With EAM (force field), we obtain for CoPt3Ni12 (space group P4/mmm, #123) a frequency of the lowest Γ-point optical mode (negative values denote imaginary frequencies) of 62.78 cm⁻¹. With DFT (PBEsol), we obtain for Au6In2SnSb (space group Pmm2, #25) a D(E) averaged from about 0.2 eV below to about 0.2 eV above E_F of 0.386 states/eV per atom. With AM05, we obtain for AgCu3Al6 (space group P3m1, #156) a formation energy per atom of -0.1 eV/atom. With DFT (PBEsol), we obtain for B2 iron monoaluminide (-1% uniaxial strain along [110]) an atomic volume of 11 Å³ per atom. Experiment gives unstrained FeAl (Pm-3m) a volume of 12.32 Å³/atom (diffraction). Calculations on CaPdMn (space group Imma, #74) with DFT (PBEsol) (remark: not the ground state) yield a density of 6.038 g/cm^3, an avg. NN distance r_NN of 2.813 Å, a lattice constant a of 5.313 Å, a cell length b of 5.614 Å, a unit-cell edge length c of 7.428 Å and a mean distance between the manganese site and the 6 closest atoms of 2.672 Å. Calculations on PuRh2Si2 (space group I4/mmm) (+1% biaxial strain in the (100) plane) with DFT (PBEsol) (remark: not the ground state) yield a unit-cell edge length c of 10.16 Å, a density of 10.38 g/cm^3, an avg. NN distance r_NN of 2.517 Å, a shortest Si–X distance (X in the first shell) of 2.376 Å, a longest center-to-vertex distance in the Si coordination polyhedron of 2.466 Å and an out-of-plane strain normal to (100) of -0.891 %. With PET-OMAD-S (machine-learned potential), we obtain for Li2HgSiSe4 (space group Aem2, #39) a formation energy per atom of -0.7 eV/atom. Calculations on cesium hexafluoroscandate (space group Fm-3m, #225) with hybrid DFT (HSE06) yield a calculated minimum vertical band gap of 8.345 eV.